Task: estimate the LDA result for the neutral S vacancy in ordered InTe₀.₅Se₀.₂₅S₀.₂₅ (P3m1) (32-atom cell, from the pure elements) (remark: doubtful: it includes the strain energy of another functional's geometry).
Answer: E_form 2.90 eV

Q: What does PBE give for KNi₂S₂(101) (I4/mmm) (11.0 Å film)?
A: The calculated VBM–CBM gap is 0.00 eV.
As measured, bulk KNi2S2 (I4/mmm) has a band gap of 0 eV (a metal, no gap).

Task: estimate the HSE06@PBE result for ordered In₀.₅Ga₀.₅N (P3m1).
Answer: calculated VBM–CBM gap 1.51 eV
Experimentally, In0.5Ga0.5N (alloy, wurtzite, P63mc) has a band gap of 1.75 eV (film, 295 K, optical absorption).

Q: What does PBE+D3 give for a sheet of In4Ga2Se3S3?
A: The electron affinity (EA) is 4.37 eV.

Q: What does LDA give for beta-LiAl(110) (8.9 Å film)?
A: The density of states within about 0.2 eV of the Fermi energy is 0.308 states/eV per atom.

Task: estimate the PBEsol result for Br substituting for Se (site 2 of 3) in a sheet of W3Se5S (1 in 20) (remark: doubtful).
Answer: electron work function 3.58 eV

Task: estimate the r2SCAN+SOC result for the (010) surface of ScIn2AlN4 (Cm) (5.1 Å film) (remark: doubtful: it includes the strain energy of another functional's geometry).
Answer: γ_surf 1.69 J m⁻²

Q: What does r²SCAN give for Zr₂TiPtSi₄ (Pm) (under -2% of biaxial strain in the (001) plane (on the ordered crystal's own axes)) (remark: doubtful: the average over energy may be far from the value at the Fermi level itself, and can even change the other way)?
A: The density of states within about 0.4 eV of the Fermi energy is 0.487 states/eV per atom.

Q: What does PBEsol give for a (110)-oriented film of CoAl (about 8 Å thick, with Ru for the outermost Al)?
A: The density of states within about 0.2 eV of the Fermi energy is 1.089 states/eV per atom, the spin polarisation of the electronic states near the Fermi level is -9.00 % and the largest single-site spin moment (m_max) is 1.243 Bohr magnetons.

Task: estimate the PBE result for MnCoAl2 (P4/mmm).
Answer: average volume per atom 12.2 Å^3/atom

Task: estimate the r²SCAN result for hexagonal ReB₂.
Answer: density of states within about 0.2 eV of the Fermi energy 0.201 states/eV per atom

Q: What does PBE give for Fe₂CoNi(100) (Imm2) (7.4 Å film)?
A: The electron work function is 4.22 eV.